Simulation summary

Within rev-vdW-DF2, Pb2Cs2Br3Cl3 (#166) is found to have a V/N of 40 Å³ per atom.
Within PBEsol, Ca2TiSnO6 (Pmm2) is found to have a calculated energy gap of 2.8 eV.
Ta2NbN3 (P3m1) was studied in r2SCAN, where its density of states within about 0.4 eV of the Fermi energy equals 0.252 states/eV per atom.
Hf2NbO6 (P-3m1) was studied in SevenNet-l3i5 (machine-learned potential), where its formation energy from the elements equals -3.0 eV per atom.
Experiment gives unstrained SiS2 (bulk chain structure of edge-sharing tetrahedra, Ibam) a highest zone-centre phonon of 630 cm⁻¹ (Raman). silicon disulfide (#14) (+1.5% biaxial strain in the (100) plane) was studied in PBE+D3(BJ) (remark: without LO-TO splitting), where its ω_max(Γ) equals 588 cm⁻¹.
rocksalt magnesium sulfide was studied in r2SCAN, where its VRH shear modulus G equals 57.55 GPa, its isotropic Young's modulus in the Voigt–Reuss–Hill (VRH) scheme equals 139.2 GPa, its elastic constant C11 equals 151.5 GPa, its elastic constant C12 equals 44.06 GPa and its elastic constant C44 equals 60.27 GPa.
Within PET-OMat-S (machine-learned potential), NiCo2Ag (#99) is found to have an elastic constant C44 of 83.11 GPa, a Poisson's ratio (Voigt–Reuss–Hill average) of 0.325, an aggregate compressional wave velocity V_P of 4.914 km s⁻¹, a v_t (polycrystal) of 2.503 km s⁻¹ and a Θ_D (elastic) of 359.2 K.
CSi7 (#25) was studied in PBEsol, where its Θ_D (elastic) equals 661.4 K.
In experiments on ZrGeO4 (I41/a), the bulk modulus is 238 GPa. ZrGeO4 (Cmmm) was studied in SevenNet-0 (machine-learned potential), where its incompressibility equals 196 GPa.
Y2CH2 (#119) was studied in r2SCAN, where its V/N equals 22 Å³ per atom.
Within r2SCAN, MgSiN2 (R3m) is found to have a V/N of 11 Å³ per atom.
An atomically thin sheet of Sn3CdO4 (+2% uniaxial strain in its plane, at right angles to a shortest lattice vector, other dimensions held) was studied in LDA (remark: doubtful), where its ionization potential (IP) equals 4.5 eV.